Simulation summary

Task: estimate the DFT-PBEsol result for Ge3 Si7 (space group #160).
Answer: directionally averaged hole effective mass (harmonic mean) 0.157 m_0

Q: What does DFT-PBE give for the barium strontium titanium oxide BaSrTi2O6 (space group #225) (under biaxial strain of +1.5% in the (001) plane, other dimensions fixed)?
A: The ΔE vs. the undeformed cell is 6.252 meV/atom and the ⟨σ∥⟩ (tension positive) is 5.443 GPa.

Q: What does PBE+D3(BJ) give for P4 S3 Se3 (space group #8) ((001) plane strained biaxially by +2.4%)?
A: The average DOS within approximately ±0.2 eV of the Fermi level is 0.137 states/eV per atom, the ΔE vs. the undeformed cell is 5.505 meV/atom and the ⟨σ∥⟩ (tension positive) is 1.950 GPa.

Experimentally, CaLi2 (Fd-3m) has a volume of 28.94 Å³/atom (diffraction).
Q: What does DFT (LDA) give for intermetallic CaLi2 (space group #139)?
A: The average volume per atom is 25 Å³ per atom.

Task: estimate the DFT (r2SCAN) result for the tantalum niobium vanadium nitride TaNb3V2N6 (space group #156).
Answer: average DOS within approximately ±0.4 eV of the Fermi level 0.143 states/eV per atom

Q: What does PET-OMat-S (machine-learned potential) give for the vanadium zirconium nitride VZr3N4 (space group #65)?
A: The average volume per atom is 11 Å³ per atom.

Task: estimate the PET-OMAD-S (machine-learned potential) result for Ge2 Mo1 Ru2 Si4 (space group #8).
Answer: ΔHf -0.4 eV atom⁻¹

Task: estimate the DFT-PBEsol result for a free-standing 2D crystal of copper iodide CuI2.
Answer: average DOS within approximately ±0.2 eV of the Fermi level 1.294 states/eV per atom

Q: What does DFT (r2SCAN) give for the titanium tantalum silicide TiTaSi2 (space group #187)?
A: The average volume per atom is 15 Å³ per atom.

Q: What does MACE-MPA-0 (machine-learned potential) give for ScGaAl2O6 (space group R3)?
A: The softest optical mode frequency at q = 0 (negative if unstable) is 182.9 cm⁻¹.

Task: estimate the DFT-PBEsol result for the tantalum zirconium silicide TaZrSi2 (space group #166) ((0001) plane strained biaxially by -2%) (remark: without LO-TO splitting).
Answer: highest phonon wavenumber at q = 0 (without LO–TO splitting) 390 cm⁻¹

Experimentally, SrTiO3 (Pm-3m) has an electron mass of 1.8 mₑ (roughly, a density-of-states mass, at light doping, below 9 K, from the electronic specific heat, on Nb-doped single crystals).
Task: estimate the LDA (VWN) result for cubic perovskite SrTiO3.
Answer: average electron effective mass 0.53 m_0